Calculated properties

RuNi$_2$Ga$_3$ in P4/mmm by MACE-MPA-0 (machine-learned potential) -> bulk modulus 165 GPa
Mg$_5$Pt$_6$In in Immm by PBEsol -> bulk modulus 145 GPa
WRu$_3$CoSi$_5$ in P4mm by PET-OMat-S (machine-learned potential) -> bulk modulus 229 GPa
Zr4AuIn3 in P4/mmm by PET-OMAD-S (machine-learned potential) -> bulk modulus 102 GPa
ZrAuAl$_2$ in Cmcm by PBEsol -> bulk modulus 131 GPa
CaC6 in P63/mmc by HSEsol -> bulk modulus 170 GPa; vs experiment: CaC6 (rhombohedral, R-3m): bulk modulus 119 GPa (300 K, synchrotron x-ray diffraction in diamond-anvil cell)
strontium thioaluminate in I422 by r2SCAN -> bulk modulus 40 GPa
SrCaCdP$_2$ in Cmc2$_1$ by PBEsol -> bulk modulus 51 GPa
Ca$_3$LaGe$_2$ in Pmc2$_1$ by PET-MAD-S 1.6 (machine-learned potential) -> bulk modulus 43 GPa
TiIr$_3$ in P6$_3$/mmc by PBEsol -> bulk modulus 320 GPa
Ti$_4$Pt$_2$SiGe$_3$ in Amm2 by r2SCAN -> bulk modulus 165 GPa
TiNi2Si3 in I4/mmm by PET-OMat-S (machine-learned potential) -> bulk modulus 152 GPa
PdPtSi in P4/nmm by MACE-MPA-0 (machine-learned potential) -> bulk modulus 181 GPa
Ba2SrSb2 in P-3m1 by SevenNet-0 (machine-learned potential) -> bulk modulus 23 GPa
CsCuSe in Cmcm by PET-MAD-S 1.6 (machine-learned potential) -> bulk modulus 15 GPa
Mg$_6$SSe$_5$ in C2/m by HSE06 -> bulk modulus 69 GPa
Cd$_4$HgS$_2$TeSe$_2$ in Cm by Stillinger-Weber (force field) -> bulk modulus 54 GPa
As$_5$P$_3$ in P1 by rVV10 -> bulk modulus 32 GPa
Na$_2$ThP$_2$ in P$\bar{3}$m1 by PBEsol -> bulk modulus 50 GPa
Y$_2$Pt$_2$Sn in P4/mbm by PET-OMAD-S (machine-learned potential) -> bulk modulus 105 GPa
TaNbN$_2$ in P3m1 by PBEsol -> bulk modulus 353 GPa
HgZn$_3$S$_4$ in Amm2 by r2SCAN -> bulk modulus 72 GPa
SrCuSb in P63/mmc by PET-OMat-S (machine-learned potential) -> bulk modulus 47 GPa
GdPd2SiGe in Cmcm by PBEsol -> bulk modulus 131 GPa
AuInBi in P3m1 by MACE-MPA-0 (machine-learned potential) -> bulk modulus 53 GPa
MgScGa in P-62m by MACE-MPA-0 (machine-learned potential) -> bulk modulus 67 GPa
BaLa$_2$Co in P$\bar{3}$m1 by r2SCAN -> bulk modulus 21 GPa
CaV$_2$Ga$_4$ in I4/mmm by PBEsol -> bulk modulus 111 GPa
potassium nickel trichloride in C2/m by SevenNet-0 (machine-learned potential) (remark: doubtful: it relaxed to a cell whose proportions differ from the given one's by over 8%) -> bulk modulus 10 GPa
K$_4$CuAgSb$_2$ in C2/m by SevenNet-l3i5 (machine-learned potential) -> bulk modulus 16 GPa
MoCo3Al2 in P4/mmm by PBEsol -> bulk modulus 223 GPa
Sr$_2$Ni$_2$Sn$_2$N in C2/m by SevenNet-l3i5 (machine-learned potential) -> bulk modulus 53 GPa